Formula  Space group  Case  Functional  Remark  Result  expt.
wurtzite CdTe  P63mc  -  revPBE  -  polycrystalline shear modulus in the Voigt-Reuss-Hill approximation 12.63 GPa; polycrystalline Young's modulus (Hill) 33.44 GPa; single-crystal elastic constant C11 49.84 GPa; single-crystal elastic constant C12 25.45 GPa; single-crystal elastic constant C13 19.49 GPa  CdTe (F-43m): shear modulus = 14.2 GPa, Young's modulus = 38 GPa (polycrystal, 298 K)
Hf3ZrO8  P-42m  +2.4% biaxial strain in the (001) plane, other dimensions held  GGA-PBE  -  strain energy 21.81 meV/atom; direction-averaged in-plane stress σ$_{ip}$ (positive for tension) 12.51 GPa  -
SnGeO$_3$  Amm2  -  GGA-PBEsol  -  hole conductivity effective mass (directional harmonic mean) 1.433 m_0  -
K$_2$AuGaI$_6$  P4/mmm  -  GGA-PBE  -  computed energy gap 0.00 eV  -
Ag$_4$OS  P-43m  -  GGA-PBEsol  -  computed energy gap 0.80 eV  -
BP  Fmm2  -  LDA  -  mean density of states in a window of roughly ±0.2 eV centred on E$_F$ 0.040 states/eV per atom  -
AuCu$_3$Sn$_4$  C2/m  -  GGA-PBEsol  -  heat of formation -0.11 eV/atom  -
Ba2PbHfO6  P4/mmm  -  MACE-MPA-0 (machine-learned potential)  -  atomic volume 15.6 A^3/atom  -
Mg2Cd2Zn3Se7  R3m  -  SevenNet-0+D3(BJ) (machine-learned potential)  without LO-TO splitting  highest-frequency Γ mode without LO–TO splitting 298 cm⁻¹  -
MoWTe$_4$  C2/m  +3.6% uniaxial deformation along [010], cell otherwise fixed  LDA  doubtful  conduction-band effective mass 0.61 m_0  -
Hf$_2$ZrNbO$_8$  Pmm2  ε$_{biax}$ = -2.4% in the (010) plane  LDA  -  strain energy 15.09 meV/atom; direction-averaged in-plane stress σ$_{ip}$ (positive for tension) -9.820 GPa  -
anatase TiO2  I41/amd  +1.2% biaxial strain in the (001) plane  GGA-PBE  -  strain energy 2.637 meV/atom; direction-averaged in-plane stress σ$_{ip}$ (positive for tension) 3.158 GPa  -
YAlN$_2$  R-3m  -  GGA-PBE  -  hole conductivity effective mass (directional harmonic mean) 0.480 m_0  -
zinc-blende CuCl  F-43m  +1% uniaxial strain along [001]  RPBE  -  atomic volume 21.5 A^3/atom  unstrained CuCl (F-43m): volume = 19.90 Å³/atom (diffraction)
YGa$_5$N$_6$  P-3m1  -  LDA  -  computed E$_g$^dir 0.705 eV  -
Au$_4$CuIn$_2$Sn  Pmm2  at 16 gigapascals  LDA (VWN)  -  mean density of states in a window of roughly ±0.2 eV centred on E$_F$ 0.303 states/eV per atom  -
HfZr  R-3m  -  GGA-PBE  -  lowest Γ-point phonon frequency excluding acoustic modes (imaginary reported as negative) 63.73 cm⁻¹  -
LuYSe2F2  R-3m  -1.6% (0001) biaxial strain  GGA-PBE  -  ε$_⊥$ (normal to the (0001) plane) 0.740 %  -
cubic perovskite AgMgF$_3$  -  -  r²SCAN  -  atomic volume 11.9 A^3/atom  -
K$_2$TaBiO$_6$  P4/mmm  -  GGA-PBEsol  -  mean density of states in a window of roughly ±0.2 eV centred on E$_F$ 0.257 states/eV per atom  -
AlB3N4  Imm2  -  HSE06@PBE  -  computed energy gap 4.56 eV  -
GaAlAs2  P3m1  -  PBE0@PBE  -  computed energy gap 2.07 eV  -
CuNiSn  I4/mmm  -  GGA-PBE  without LO-TO splitting  highest-frequency Γ mode without LO–TO splitting 219 cm⁻¹  -
Sc$_3$InN$_4$  P4/mmm  -  GGA-PBE  -  atomic volume 11.9 A^3/atom  -